DFT results

Formula & Symmetry & Method & Volume [Å³ per atom] & experiment \\
\hline
Hf$_4$PtCd & C2/m, #12 & DFT-PBE & 21 & - \\
CoNi2Si6 & I4/mmm & PET-OMat-S (machine-learned potential) & 13 & - \\
Hf2ZrTiS8 & P2/m & PBE+D3(BJ) & 21 & - \\
vacancy-ordered double perovskite rubidium chloroplatinate & - & r2SCAN+SOC & 28 & volume 26.82 Å³/atom (diffraction) \\